Computed values

formula & space group & case & functional & remark & result & lab value \\
\hline
Co3Ga & Fm-3m & - & DFT (PBEsol) & - & volume 11 Å^3/atom & - \\
C31H16Br2N9 & P-1 & at 3 GPa & HSE06+D3(BJ) & doubtful: the cell isn't fully relaxed & volume 10 Å^3/atom & C31H16Br2N9 (P-1) at ambient pressure: volume = 12.22 Å³/atom (293 K, diffraction) \\
Zr2NbB4 & Immm & at the lattice parameters of Ti2NbB4 & DFT-LDA & - & density of states N(E) averaged over approximately E_F ± 0.2 eV 0.325 states/eV per atom & - \\
stannite-type Cu2CdSiTe4 & - & biaxially strained by -2.4% in the (110) plane & r2SCAN meta-GGA & - & calculated min. direct gap 0.634 eV & - \\
Gd2NiZn3 & Pmm2 & ε_[010] = -0.75%, uniaxial & r2SCAN meta-GGA & - & magnetization M 2.5 μB per atom & - \\
cobalt & Pm-3n & - & PET-OMat-S (machine-learned potential) & - & volume 11 Å^3/atom & Co (Fm-3m): volume = 11.17 Å³/atom (diffraction) \\
Zr4Nb5 & P-3m1 & - & PET-MAD-S 1.6 (machine-learned potential) & doubtful: it relaxed to a cell whose proportions differ from the given one's by over 8% & volume 20 Å^3/atom & - \\
Zn2LaSi2 & P4/mmm & - & vdW-DF2 & - & enthalpy of formation -0.3 eV atom⁻¹ & - \\
Mg2Cr2O7 & C2/m & spins 120° spiral & DFT (PBEsol) & - & magnetization M 0.0 μB per atom & - \\
LiRhSi2O6 & R3 & - & HSE06 hybrid DFT & - & calculated energy gap 4.6 eV & - \\
Ba3ScO & Pm-3m & - & MACE-MPA-0 (machine-learned potential) & - & G_Hill 13.05 GPa; Young's modulus (Voigt–Reuss–Hill average) 33.00 GPa; elastic stiffness constant C11 35.68 GPa; elastic stiffness constant C12 17.22 GPa; elastic stiffness constant C44 16.45 GPa; ν_VRH 0.265 & - \\
4H-silicon carbide & P6_3mc & P63mc configuration 1 prior to optimization & r2SCAN meta-GGA & - & enthalpy of formation -0.4 eV atom⁻¹ & formation enthalpy = -66.6 kJ/mol, or -0.345 eV/atom (4H) \\
Zr3Si2GeN8 & Cm & at 10 GPa & r2SCAN meta-GGA & - & calculated energy gap 0.8 eV & - \\
ZrVS3Se & Pm & +0.75% uniaxial strain along [010] & r2SCAN+rVV10 & - & magnetization M 0.2 μB per atom & - \\
ScAuHg & P4/mmm & at the lattice parameters of ScAuAg & TM & - & density of states N(E) averaged over approximately E_F ± 0.2 eV 0.451 states/eV per atom & - \\
Sn5Ge2C3 & R3m & - & MACE-MPA-0 (machine-learned potential) & - & enthalpy of formation 0.5 eV atom⁻¹ & - \\
ZrRhGa & P-62m & - & r2SCAN meta-GGA & - & enthalpy of formation -0.9 eV atom⁻¹ & - \\
Ba5Ga & P4/mmm & - & optPBE-vdW & - & volume 52 Å^3/atom & - \\
TiGe2SiO8 & Cmmm & at the lattice parameters of SnGe2SiO8 & r2SCAN meta-GGA & - & nearest-neighbor distance averaged over all atoms 1.865 Å; average nearest-neighbor distance at the 6-coordinate Ti site 1.970 Å & - \\
carbon diselenide & Cmce & at 0.5 GPa & DD-PBE0 & - & calculated min. direct gap 3.276 eV & - \\
cubic tantalum carbide & - & biaxially strained by -1.2% in the (111) plane & HSE06 hybrid DFT & - & density of states N(E) averaged over approximately E_F ± 0.2 eV 0.248 states/eV per atom; mean Fermi speed 11.95 10⁵ m/s; energy relative to the unstrained structure 6.943 meV per atom; average of the two in-plane principal stresses (tension taken as positive) -8.609 GPa & - \\
Ag3ScGa2Se6 & I-4 & - & DFT (PBEsol) & - & volume 25 Å^3/atom & - \\
BaGe3S4 & Cmmm & - & DFT (PBEsol) & - & G_Hill 33.53 GPa; Young's modulus (Voigt–Reuss–Hill average) 85.37 GPa; ν_VRH 0.273; v_L (polycrystal) 4.890 km/s; v_t (polycrystal) 2.732 km/s & - \\
ScNbRu & Pmmm & - & PET-OMat-S (machine-learned potential) & - & volume 18 Å^3/atom & - \\